α-titanium (P6_3/mmc), +2% [0001] uniaxial strain, lateral dimensions fixed by GGA-PBEsol → electronic density of states near the Fermi level (within about 0.2 eV) 1.154 states/eV per atom, average Fermi velocity 2.652 10⁵ m/s, Drude ħω_p (rms average over x, y and z) 3.790 eV, ω_p (basal plane) 3.707 eV, c-axis Drude plasma frequency 3.951 eV, directionally averaged resistivity–mean free path product 11.82 10⁻¹⁶ Ω m² [experiment: unstrained Ti (P63/mmc): plasma energy = 2.52 eV (Drude fit by eye to infrared optical constants)]
TiNbAl4 (F-43m) by WC → electronic density of states near the Fermi level (within about 0.2 eV) 0.481 states/eV per atom
Mn2FeSi (F-43m) by PBEsol+SOC (remark: not the ground state; doubtful) → electronic density of states near the Fermi level (within about 0.2 eV) 0.462 states/eV per atom, largest on-site spin moment 2.648 μ_B, maximum absolute local orbital moment 0.014 μ_B
Ti4ZnInC2 (P-6m2) by GGA-PBEsol → electronic density of states near the Fermi level (within about 0.2 eV) 0.626 states/eV per atom, VRH shear modulus G 74.79 GPa, polycrystalline Young's modulus (Hill) 189.4 GPa, elastic constant C11 293.2 GPa, elastic constant C12 81.05 GPa, elastic constant C13 58.47 GPa
Sr3Fe2O5 (Immm), pressure: 6 GPa by LDA+U → electronic density of states near the Fermi level (within about 0.2 eV) 0.094 states/eV per atom, spin polarization ratio near the Fermi energy 53.69 %, largest on-site spin moment 3.652 μ_B [experiment: Sr3Fe2O5 (Immm): ordered moment = 2.76 μB (for Fe, at 1.4 K, by neutron diffraction, on a powder)]
PdTeSe (P2_1/m) by GGA-PBEsol → electronic density of states near the Fermi level (within about 0.2 eV) 0.438 states/eV per atom, Drude ħω_p (rms average over x, y and z) 5.140 eV, directionally averaged resistivity–mean free path product 13.94 10⁻¹⁶ Ω m², relative energy vs. the P3m1 polymorph 11.94 meV per atom
Ga2Al2N3P (P3m1), +2.4% [1-100] uniaxial strain by HSE06 hybrid DFT → electronic density of states near the Fermi level (within about 0.2 eV) 0.024 states/eV per atom
Rh2Cu3 (I4/mmm) by r²SCAN+rVV10 → electronic density of states near the Fermi level (within about 0.2 eV) 0.858 states/eV per atom, spin polarization ratio near the Fermi energy -45.56 %, largest on-site spin moment 0.764 μ_B
MgY2Cu (P4/mmm) by LAK → electronic density of states near the Fermi level (within about 0.2 eV) 0.719 states/eV per atom, average Fermi velocity 4.139 10⁵ m/s
WPd2Ag (P4/mmm), (001) plane strained biaxially by +1.5%, remaining dimensions unchanged by TPSS → electronic density of states near the Fermi level (within about 0.2 eV) 0.473 states/eV per atom, average Fermi velocity 5.490 10⁵ m/s
YScAg (I4mm) by HSE06 hybrid DFT → electronic density of states near the Fermi level (within about 0.2 eV) 0.817 states/eV per atom, average Fermi velocity 3.049 10⁵ m/s
La2TiNbGe2 (P-4m2), on the lattice of Y2TiNbGe2 by HSE06 hybrid DFT → electronic density of states near the Fermi level (within about 0.2 eV) 0.634 states/eV per atom